{"formula": "Fe-Co-Pt compound Fe5Co3Pt2", "sg": "P4/mmm", "xc": "MACE-MPA-0 (machine-learned potential)", "remark": "without LO-TO splitting", "top zone-centre optical mode [cm⁻¹]": 256}
{"formula": "ZrSSe", "sg": "P-6m2", "xc": "DFT (r2SCAN)", "remark": "doubtful", "electronic DOS in a window of about ±0.2 eV centered on the Fermi energy [states/eV per atom]": 0.124}
{"formula": "calcium lead iodide (CaPb3I8)", "case": "two-dimensional (2D) nanosheet, +1.5% in-plane biaxial strain", "xc": "HSE06@PBE", "E_vac − E_VBM [eV]": 7.02}
{"formula": "Co-Au-Cu-In compound CoAuCuIn", "sg": "F-43m", "case": "ε_biax = -2.4% in the (110) plane", "xc": "DFT-PBE", "electronic DOS in a window of about ±0.2 eV centered on the Fermi energy [states/eV per atom]": 0.627, "mean carrier speed at the Fermi energy [10⁵ m/s]": 4.699, "spin polarization ratio near the Fermi energy [%]": -21.33, "maximum spin magnetic moment on a single atom [Bohr magnetons]": 0.472}
{"formula": "calcium tin chloride (CaSnCl4)", "sg": "P4/nmm", "case": "at 3 gigapascals", "xc": "DFT (LDA)", "me* [m0]": 0.51}
{"formula": "Li2PbIn", "sg": "Fm-3m", "xc": "DFT-PBEsol", "cell volume per atom [Å³ per atom]": 20.1}
{"formula": "CuAlGeSe4", "sg": "I-4", "xc": "vdW-DF-C09", "remark": "doubtful", "me* [m0]": 0.16}
{"formula": "FeCo3GeSi3", "sg": "R3", "xc": "DFT-PBEsol", "formation enthalpy [eV per atom]": -0.57}
{"formula": "titanium vanadium hafnium sulfide (TiVHfS6)", "case": "two-dimensional (2D) nanosheet", "xc": "revPBE", "magnetic moment [μB per atom]": 0.12}
{"formula": "Mo4SSe7", "sg": "P3m1", "xc": "DFT (LDA)", "theoretical band gap [eV]": 0.53}
{"formula": "cesium manganese vanadium oxide (Cs3Mn2VO6)", "sg": "P-1", "xc": "PBE+U", "cell volume per atom [Å³ per atom]": 20.3}
{"formula": "tetragonal YOF", "xc": "WC", "remark": "doubtful: it includes the strain energy of another functional's geometry", "formation enthalpy [eV per atom]": -3.95, "experiment": "YOF (R-3m): formation enthalpy = -1235 kJ/mol, or -4.266 eV/atom (powder, 298 K, oxide melt drop solution calorimetry)"}